First-principles data

Formula  Space group  Case  Theory  Remark  Result  lab value
scheelite-type scandium orthovanadate  I4$_{1}$/a, No. 88  -2.4% strain applied along the [110] axis  DSH  -  computed lowest direct bandgap 4.759 eV  unstrained ScVO4 (I41/amd): optical gap 3.49 eV (77 K, lowest band of the luminescence excitation spectrum)
Li2ScRuO6  Fm-3m, #225  -  GGA-PBEsol  without LO-TO splitting  top zone-centre optical mode 875 1/cm  -
Ti2TaMoCu2  P4mm, #99  -  BLYP  -  electronic density of states near the Fermi level (within about 0.2 eV) 0.817 states/eV per atom  -
orthorhombic Ga$_{4}$Al$_{3}$N$_{3}$As$_{4}$  Imm2, No. 44  -  HSE  -  computed bandgap 0.70 eV  -